We ran PW91 on SnGeSi2O8 (P1) (remark: doubtful: it includes the strain energy of another functional's geometry) and found that its formation energy is -2.10 eV/atom.
We ran rigid-ion Morse (force field) on Zn2SnSiO6 (R-3) and found that its Hill shear modulus is 44.72 GPa, its Young's modulus (Voigt–Reuss–Hill average) is 119.5 GPa, its elastic stiffness constant C11 is 206.0 GPa, its elastic stiffness constant C12 is 117.7 GPa, its elastic stiffness constant C13 is 45.81 GPa and its elastic stiffness constant C33 is 265.0 GPa.
When a (100) slab of Ni3Sb (Pmmn) (8.6-Å-thick slab) is calculated with DFT-PBE, the surface formation energy is 1.16 J/m^2.
When Ag3Cu5O4 (P2/m) is calculated with DFT-PBE, the calculated widest gap in the density of states around EF is 0.461 eV and the calculated HOMO-LUMO gap is 0.461 eV.
When ZnSiBi2 (R3m) is calculated with DFT-PBE, the electronic DOS in a window of about ±0.2 eV centered on the Fermi energy is 0.265 states/eV per atom and the average band velocity magnitude at EF is 4.931 10⁵ m/s.
When GaAlSb2 (P-4m2) is calculated with HSE06@PBE, the calculated smallest direct gap is 1.292 eV.
We ran DFT-PBE on CuInO2 (copper indium oxide) (R3m) and found that its average volume per atom is 14.3 Å^3/atom. As measured, CuInO2 (R-3m) has a volume of 13.60 Å³/atom (diffraction).
We ran PW91 on HfTaMoNb2C5 (Imm2) and found that its electronic DOS in a window of about ±0.4 eV centered on the Fermi energy is 0.383 states/eV per atom.
When the (010) surface of PtPdSi2 (Pmc21) (18.2 Å film) is calculated with DFT-PBE, the electron work function is 4.77 eV.
We ran RPBE on In2PSb (P3m1) (+0.5% biaxial strain in the (0001) plane) and found that its electronic DOS in a window of about ±0.4 eV centered on the Fermi energy is 0.045 states/eV per atom.
We ran DFT-PBE on CaSr3 (Pm-3m) and found that its electronic DOS in a window of about ±0.2 eV centered on the Fermi energy is 1.264 states/eV per atom and its average band velocity magnitude at EF is 2.870 10⁵ m/s.
We ran WC on CoAg (P-6m2) and found that its electronic DOS in a window of about ±0.4 eV centered on the Fermi energy is 1.088 states/eV per atom, its degree of spin polarisation around EF is -72.84 % and its largest atomic spin magnetic moment is 1.738 μB.
We ran DFT-PBEsol on TiTa (Cmmm) and found that its average volume per atom is 17.0 Å^3/atom.
We ran DFT-PBE on a phosphorus-on-nitrogen substitution (PN) (site 1 of 6) in GaAl2N3 (Cm) (substituted fraction x = 1/18) and found that its cell parameter a is 11.73 angstrom, its lattice parameter b is 3.199 angstrom, its length of lattice vector c is 7.585 angstrom, its avg. dopant–NN distance (4 neighbors) is 2.223 angstrom and its lattice volume change on a per-atom basis is 4.127 %.
We ran DFT-PBE on a nitrogen-on-oxygen substitution (NO) in gaspéite (nickel carbonate) (doped with 16.7% nitrogen) (remark: not the ground state) and found that its cell parameter a is 4.594 angstrom, its length of lattice vector c is 14.73 angstrom, its ⟨dNN⟩ at the dopant site is 1.310 angstrom and its lattice volume change on a per-atom basis is -3.002 %.
We ran DFT-r2SCAN on an isolated sheet of WMoTe4 (Pmn2_1) (3-layer slab) and found that its electron work function is 4.55 eV.
When cubic calcium stannate is calculated with r²SCAN+D3(BJ), the average volume per atom is 12.9 Å^3/atom. Measurements on it find a volume of 12.28 Å³/atom (diffraction).
When an antimony-on-tin substitution (SbSn) in Si2GeSn (P3m1) (substituted fraction x = 1/9) is calculated with SevenNet-l3i5 (machine-learned potential), the substitution energy is 0.19 eV.
We ran DFT-r2SCAN on MgSc2Ga2 (P4/mbm) and found that its electronic DOS in a window of about ±0.2 eV centered on the Fermi energy is 0.627 states/eV per atom.
We ran DFT-PBEsol on the (010) surface of CoFe (Cmmm) (12.0 Å film) and found that its surface formation energy is 2.64 J/m^2.
When neutral hydrogen at an interstitial site (H_i) in AlIn3S6 (R3) (relative to the pure elements, supercell of 30 atoms) is calculated with RPBE (remark: doubtful: it includes the strain energy of another functional's geometry), the formation energy is 1.43 eV.
When an isolated sheet of Ge2Sb2S5 (P-3m1) (1-layer) is calculated with rev-vdW-DF2, the cleavage energy is 0.30 J/m^2.
When a (110) slab of CoCu2 (Fm-3m) (7.8-Å-thick slab) is calculated with DFT-PBEsol (remark: doubtful: it includes the strain energy of another functional's geometry), the surface formation energy is 1.80 J/m^2.
When an isolated sheet of ZrSSe (C2/m) (1-layer) is calculated with rev-vdW-DF2, the cleavage energy is 0.31 J/m^2.